DFT results

Task: estimate the DFT (r2SCAN) result for MgSiF6 [R-3].
Answer: static dielectric constant 4.4

Q: What does DFT (r2SCAN) give for NbSi [Cmcm, orthorhombic]?
A: The magnetization M is 0.00 μ_B/atom.

Q: What does DFT (PBE) give for TiVOs₂ [Fm-3m, cubic]?
A: The magnetization M is 0.00 μ_B/atom.

Task: estimate the hybrid DFT (HSE06) result for KInCl₄ [Pnna, orthorhombic].
Answer: computed energy gap 5.17 eV

Q: What does DFT (r2SCAN) give for YCo₂B₂ [I4/mmm, tetragonal]?
A: The E_form is -0.53 eV/atom.

Q: What does DFT (r2SCAN) give for CsK3AuBi [Cmcm]?
A: The density is 4.56 g/cm³, the E_hull (compound itself excluded from the hull) is 53 meV/atom and the cohesive energy is 1.91 eV/atom.

Q: What does DFT (r2SCAN) give for LiRu2Rh2 [R-3m]?
A: The density is 10.15 g/cm³, the E_hull (compound itself excluded from the hull) is 49 meV/atom, the cohesive energy is 5.05 eV/atom and the Fermi-level density of states is 0.68 per eV per atom.

Task: estimate the r²SCAN+rVV10 result for Pt₂SbTe₂ [R3m, rhombohedral].
Answer: current spin polarization P (majority minus minority) 0.0 %, RMS Fermi velocity vF,rms 5.14 10⁵ m/s, ħω_p (minimum over directions) 2.29 eV, resistivity–mean free path product 26.7 10⁻¹⁶ Ω m², ρλ along the best axis 21.9 10⁻¹⁶ Ω m² and resistivity–mean free path product along the least favorable axis 48.2 10⁻¹⁶ Ω m²

Q: What does DFT (PBEsol) give for TiIn3 [I4/mmm]?
A: The ω_log is 13.8 meV and the λep⟨(ħω)²⟩ is 51 meV².

Q: What does HSE06+D3 give for Hg2P2Se6 [R-3]?
A: The volume is 23.9 Å³/atom.
When Hg2P2Se6 (C2/c) is measured, the volume is 25.06 Å³/atom (diffraction).

Task: estimate the DFT (r2SCAN) result for KLuMg(CN₂)F₄ [Pnma, orthorhombic].
Answer: E_form -2.64 eV/atom

Q: What does r²SCAN+rVV10 give for CsSiI3 [Pm-3m]?
A: The density is 4.65 g/cm³, the E_hull (compound itself excluded from the hull) is 143 meV/atom, the cohesive energy is 2.78 eV/atom and the Fermi-level density of states is 0.00 per eV per atom.